Crystal & Space group & System & Method & Formation energy from the elements [eV atom⁻¹] & experiment \\
\hline
SrAgBi & P6$_3$/mmc, #194 & - & r2SCAN+rVV10 & -0.71 & - \\
Ca3AsP2 & P-62m & - & r2SCAN+rVV10 & -1.28 & - \\
PtTiO$_4$ & Cmmm, #65 & - & HSE & -1.83 & - \\
Cd4BeTe5 & I-4 & - & r²SCAN & -0.54 & - \\
Zr$_3$Ge$_2$ & P4/mbm, #127 & - & r²SCAN & -0.89 & - \\
Al$_{32}$C & P-43m, #215 & no spin & r²SCAN & 0.06 & - \\
Co$_2$MnSn & Fm-3m, #225 & - & r²SCAN & -0.13 & formation enthalpy = -62.41 kJ/mol, or -0.1617 eV/atom (powder, 298 K, high-temperature direct synthesis calorimetry) \\
La$_3$IrSi$_2$ & Pnma, #62 & - & r²SCAN & -0.86 & - \\